ZnCu2GeS2Se2 (Fmm2, orthorhombic), in the unit cell of Cu2ZnSiS2Se2
functional: HSE06
theoretical band gap: 1.3 eV
expt.: ZnCu2GeS2Se2 (alloy, I-4): band gap 1.69 eV (film, external quantum efficiency edge)